IrMn3, (0001)-oriented slab, about 8 Å thick by WC => workfunction 5.11 eV
rhombohedral FeNi (11-20) (R-3m), 3.7 Å film by DFT-PBE => workfunction 3.79 eV
AuAgAl (R3m), (11-20) surface, 5.9 Å film by DFT-PBE => workfunction 4.27 eV
TiSiGe (F222), (110) surface, 6.4 Å film by DFT-PBE => workfunction 4.58 eV
Pt2Al9 (P21/c), (001) surface, 4.4 Å film by WC => workfunction 4.19 eV
Pd (Fm-3m), (111) surface, 11.2 Å film by DFT-PBEsol => workfunction 5.37 eV; vs measured: work function 5.55 eV ((111) face)
δ-SnAu (11-20) (P63/mmc), 6.5 Å film by DFT-PBE => workfunction 4.22 eV
rhombohedral GeBi2Te4 (R3m), 2D sheet, 2 layers by rev-vdW-DF2 (remark: doubtful) => workfunction 4.46 eV